First-principles data

At the PBEsol+SOC level, HfO2 (P42/nmc) shows a theoretical largest energy gap near the Fermi level of 4.537 eV and a theoretical HOMO-LUMO gap of 4.537 eV. Experimentally, HfO2 (phase not stated) has a band gap of 5.6 eV (approximate, gate dielectric).
At the r2SCAN+D3(BJ)-ATM level, a (110) slab of Mg2RhAu (P4/mmm, No. 123) (thickness t = 11.4 Å) shows an E_vac − EF of 4.37 eV.
According to HSE12s, a (11-20) slab of SrMgPd4Sn2 (R-3m, No. 166) (thickness t = 9.0 Å) (remark: doubtful: it includes the strain energy of another functional's geometry) has a surface energy γ of 0.91 J m⁻².
According to GFN1-xTB (tight binding), Sn at the P position (Sn_P) in wurtzite boron phosphide (substituted fraction x = 1/18) has a theoretical largest energy gap near the Fermi level of 2.206 eV and a theoretical HOMO-LUMO gap of 0.000 eV. As measured, undoped BP (F-43m) has a band gap of 2.0 eV (300 K).
According to optB88-vdW, Y5PdIn4 (P4/mmm) has a DOS near EF (about ±0.2 eV) of 0.594 states/eV per atom.
At the hybrid DFT (HSE06) level, a (100) slab of CaCuPtGe2 (I-4m2, No. 119) (thickness t = 6.3 Å) (remark: doubtful: it includes the strain energy of another functional's geometry) shows a surface energy γ of 1.05 J m⁻².
According to r2SCAN+rVV10, Al4Sb3P (Imma) (remark: doubtful: it includes the strain energy of another functional's geometry) has a ΔEf of -0.23 eV per atom.
According to DFT-PBEsol, a (100) slab of Ni3Cu7 (C2/m, No. 12) (thickness t = 12.4 Å) has a surface energy γ of 2.38 J m⁻².
According to DFT-PBEsol, Zn at the Fe position (Zn_Fe) in LiLa2FeO6 (R-3, No. 148) (substituted fraction x = 1/4) (remark: not the ground state; doubtful: the moment doesn't fit the electron count, so bands are partly filled on this k-mesh) has a total spin moment ms of the cell of 11.43 μ_B and a maximum site-projected spin moment of 2.211 μ_B.
According to DFT-PBEsol, HfCu2Al (P63/mmc) has a ΔEf of -0.35 eV per atom.
According to DFT-PBEsol, a neutral Sc antisite on the Br site (Sc_Br) in a sheet of scandium oxybromide (24-atom supercell) has a total spin moment ms of the cell of 2 μ_B and a maximum site-projected spin moment of 0.655 μ_B.
According to DFT (LDA), Cu2HgGeSe2Te2 (Fmm2, No. 42) has a DOS near EF (about ±0.2 eV) of 0.089 states/eV per atom.